Calculated properties

KCdCl3 (Pm-3m) / PBE / cell length a 5.241 Å / mass density 2.974 g/cm^3 / mean NN distance 2.838 Å / mean K–neighbor distance (12 nearest neighbors) 3.706 Å [experiment: KCdCl3 (E24, Pnma): density = 3.33 g/cm³]
orthorhombic zinc silicon nitride(1 0 0), d_slab = 7.9 Å / LDA / IP 5.7 eV
Li6CdTl5 (P3m1, #156) / PBEsol / cell length a 4.790 Å / lattice parameter c 12.18 Å
cubic zirconium carbide / PBE / volume 13 Å³/atom [experiment: volume = 12.98 Å³/atom (298 K, diffraction)]
Ta3CP2 (R32, #155) / r²SCAN (remark: doubtful) / density of states within about 0.4 eV of the Fermi energy 0.530 states/eV per atom
hcp technetium(10-10), d_slab = 9.4 Å / rev-vdW-DF2 (remark: doubtful: it includes the strain energy of another functional's geometry) / surface energy σ 2.9 J/m2
Ca6PBiCl6 (P4/mmm, #123), neutral copper interstitial defect (Cu(i)), 28-atom supercell, referenced to the pure elements / PBE / E_form 2.2 eV
Ni2Pd2Pt2Si3 (Amm2, #38) / PBE / enthalpy of formation -0.6 eV/atom
In2AlGaN4 (Pm), neutral Al-on-In antisite (site 2 of 2), 32-atom cell, from the pure elements / PET-OMat-S (machine-learned potential) / E_form -3.0 eV
Mg3ZnO4(11-20) (R-3m, #166), d_slab = 7.5 Å / PBEsol / surface energy σ 2.1 J/m2
NiSi2 (I4/mcm) / PBEsol / cell length a 5.497 Å / lattice parameter c 4.835 Å / mass density 5.221 g/cm^3 / mean NN distance 2.404 Å / smallest interatomic separation 2.404 Å [experiment: NiSi2 (cubic, Fm-3m): density = 4.89 g/cm³]
Ba2ZrPbO6 (I4/m, #87) / PBEsol / conduction-band effective mass 0.37 mₑ
Te2Se (C2), (100) surface, 10.8 Å film / PET-OMat-S (machine-learned potential) / surface energy σ 0.1 J/m2
CsAuSe (Cmcm, #63), neutral cesium vacancy (V(Cs)), 24 atoms/cell / PBE / mean outward NN displacement Δr around the defect -0.054 Å / largest displacement of a host atom 0.571 Å
AuInSn (Amm2, #38) / LDA (remark: doubtful: it includes the strain energy of another functional's geometry) / enthalpy of formation -0.2 eV/atom
Al3BP4 (P-43m, #215) / PBEsol / volume 18 Å³/atom
GaAl5As6(1 0 0) (C2/m, #12), d_slab = 20.0 Å / PBE (remark: doubtful) / density of states within about 0.2 eV of the Fermi energy 0.251 states/eV per atom
Sc3InN4 (Pmmm) / r²SCAN / cell length a 3.219 Å / cell length b 4.560 Å / lattice parameter c 12.85 Å
HfTa4C5 (R-3m), N substituting for C (site 1 of 3), 5% N / r²SCAN+rVV10 / density of states within about 0.4 eV of the Fermi energy 0.258 states/eV per atom
GaAl2, thin (001)-oriented layer, ~9 Å slab cut parallel to the {111} planes of the cubic parent structure / r²SCAN / work function 4.0 eV
GaAlN2(1 0 0) (Pmn21, #31), d_slab = 6.3 Å / HSE06@PBE / conduction band minimum below the vacuum level 3.2 eV
hexagonal tungsten disilicide / PBEsol / enthalpy of formation -0.4 eV/atom [experiment: WSi2 (I4/mmm): formation enthalpy = -22.4 kcal/mol (298 K)]
rock-salt lutetium bismuthide / PBEsol / volume 29 Å³/atom
magnesium oxide (I4/mmm, #139), phosphorus dopant on an oxygen site (P(O)), doped at 1 in 16, biaxially strained by -1.2% in the (001) plane / PBE / cell length a 2.967 Å / lattice parameter c 4.468 Å / average distance from the dopant site to its 6 nearest neighbors 2.318 Å / volumetric strain based on volume per atom 4.348 %